Calculated properties

| Crystal | Space group | Case | Functional | Volume [Å3/atom] | measured |
|---|---|---|---|---|---|
| Ni$_8$Ru | I4/mmm, tetragonal | - | r2SCAN | 11.0 | - |
| AuIr$_2$Y$_3$ | P4/mmm, tetragonal | - | TM | 20.6 | - |
| Cd$_3$LiRbO$_4$ | Cm, monoclinic | - | HSE06 | 15.6 | - |
| HgCa$_2$O$_3$ | R-3m, rhombohedral | - | LDA | 15.2 | - |
| CsCl-type RuV | - | -1% biaxial strain in the (111) plane | HISS | 13.1 | unstrained RuV (Pm-3m): volume 13.37 Å³/atom (diffraction) |
| SrZn2As2 | P-3m1 | - | LDA | 21.0 | - |
| WV$_2$ | C2/m, monoclinic | - | PBEsol | 13.9 | - |
| orthorhombic nickel monogermanide | - | -3% biaxial strain in the (001) plane | HSE12s | 12.7 | unstrained NiGe (Pnma): volume 13.40 Å³/atom (diffraction) |